Calculated properties

DFT-PBEsol predicts that CuAg2C3N3S3 [Cm, monoclinic] has a lowest optical phonon at the zone centre (negative if imaginary) of 39.71 cm⁻¹, a mean electronic relative permittivity of 4.196 and a long-wavelength refractive index (mean over directions) of 2.048. DFT-PBEsol gives InGaAlAs3 [Cc, monoclinic] (remark: doubtful) a mean electronic relative permittivity of 12.69 and a long-wavelength refractive index (mean over directions) of 3.562. HISS gives ordered Sn0.2Si0.8C [R3m, rhombohedral] a calculated band gap of 1.6 eV. DFT-r2SCAN gives YCN2F [Cmcm, orthorhombic] a calculated smallest direct gap of 3.284 eV. rVV10 gives ordered Ta1.5Nb1.5S2 [Amm2, orthorhombic] an energy of formation of -0.7 eV per atom. DFT-r2SCAN predicts that RaInO6I [P312] (on the lattice of RaAlO6I) has a mean distance to the nearest neighbour of 1.972 Å and a mean distance from the In site to its 6 nearest neighbours of 2.085 Å. rMS-RPBEl gives SnSiC [Imm2, orthorhombic] a volume of 17 Å³ per atom. PBEsol0+SOC predicts that LiSc2NbO6 [R3, rhombohedral] (+3% isotropic strain within the (0001) plane) has a calculated band gap of 6.1 eV. DFT-r2SCAN gives cubic perovskite BaFeO3 (under 1.5 GPa) a lattice constant a of 3.927 Å, a density of 6.611 g/cm³, a mean distance to the nearest neighbour of 2.126 Å, a shortest distance from Ba to its first shell of neighbours of 2.777 Å, a longest distance from Ba to its first shell of neighbours of 2.777 Å and a change in volume of -0.912 %. In experiments on BaFeO3 (cubic perovskite, Pm-3m) at ambient pressure, a = 3.97 Å (powder). In experiments on BaFeO3 (perovskite type) at ambient pressure, the density is 6.303 g/cm³ (X-ray cell volume). MACE-MPA-0 (machine-learned potential) gives ordered In0.5Ga0.5P0.5Sb0.5 [P3m1, trigonal] ([0001]–[1-100] shear strain: +4.5%) an energy relative to the unstrained cell of 3.826 meV/atom and a shear stress of 0.954 GPa. rev-vdW-DF2 predicts that Sc2RuZn2 [I4/mmm, tetragonal] has a volume of 17 Å³ per atom. HSE06+D3 predicts that AuS [C2/m, monoclinic] has a calculated smallest direct gap of 2.232 eV. PET-OMat-S+D3(BJ) (machine-learned potential) predicts that 2H-WS2 (uniaxial [11-20] strain of +0.75%) has a volume of 18 Å³ per atom. Experiment gives unstrained WS2 (P63/mmc) a volume of 17.68 Å³/atom (diffraction). r2SCAN0+SOC predicts that Ca2MgNP [P4/mmm] has a calculated smallest direct gap of 1.238 eV. r2SCAN+rVV10 predicts that TaFeIr2 [I-4m2, tetragonal] (remark: not the ground state) has a net moment of 0.8 μB per atom. rSCAN predicts that HfV2Ga4 [I4/mmm, tetragonal] has a density of states within about 0.2 eV of the Fermi level of 0.343 states/eV per atom. MS-PBEl predicts that CsKAsF6 [P3m1, trigonal] has a volume of 21 Å³ per atom. WC predicts that RbLi2YCl6 [R-3, rhombohedral] (remark: doubtful) has a hole mass (harmonic mean over directions) of 1.623 m_e. optB88-vdW gives ordered Ta0.25Nb0.75Mo [Pmmm, orthorhombic] (uniaxial [010] strain of +1.6%) a density of states within about 0.2 eV of the Fermi level of 0.634 states/eV per atom, an energy relative to the unstrained cell of 2.929 meV/atom and a uniaxial stress, positive in tension of 3.259 GPa. DFT-r2SCAN predicts that Ba2Zn2Al [Immm, orthorhombic] has a volume of 30 Å³ per atom. DFT (LDA) gives Ti5MoCo4 [P4/mmm, tetragonal] (-0.75% isotropic strain within the (110) plane) a density of states within about 0.2 eV of the Fermi level of 1.011 states/eV per atom. DFT-PBEsol gives PbCd3Se3Te [Pmm2, orthorhombic] (+3% isotropic strain within the (010) plane) an energy relative to the unstrained cell of 9.002 meV/atom and a mean in-plane stress, positive in tension of 1.542 GPa. PET-OMAD-S (machine-learned potential) gives Sn2Ge7Si [Imm2] an energy of formation of 0.0 eV per atom. DFT-r2SCAN predicts that cubic Cs2HfBr6 (initialized in the I4/m phase) has a static permittivity of 6. DFT-r2SCAN gives ordered Rb0.5K0.5PF4 [C2, monoclinic] a static permittivity of 6. DFT-r2SCAN gives ordered Cs0.8K0.2Cl0.2I0.8 [Immm, orthorhombic] an energy of formation of -1.9 eV per atom. DFT-HSE06 gives Pb3SeTe2 [Immm, orthorhombic] a calculated band gap of 1.0 eV. r2SCAN+SOC predicts that Ti2W3 [R-3m, rhombohedral] has a density of states within about 0.2 eV of the Fermi level of 1.076 states/eV per atom. DFT-r2SCAN gives CdB2PbO6 [R-3, rhombohedral] (+2.4% isotropic strain within the (10-10) plane) a lowest optical phonon at the zone centre (negative if imaginary) of 109.2 cm⁻¹, a mean electronic relative permittivity of 4.156 and a long-wavelength refractive index (mean over directions) of 2.039. TM predicts that zinc-blende BP has an energy of formation of -0.4 eV per atom. Experiment gives BP (F-43m) a formation enthalpy of -115 kJ/mol (give or take 0.024, from β-rhombohedral boron and white phosphorus, at 298 K, by fluorine combustion calorimetry). DFT (LDA) predicts that Ta2NbV3C3 [P3m1] has an energy of formation of -0.5 eV per atom. DFT-PBEsol gives CaCdZn2S4 [Amm2, orthorhombic] a calculated band gap of 1.7 eV.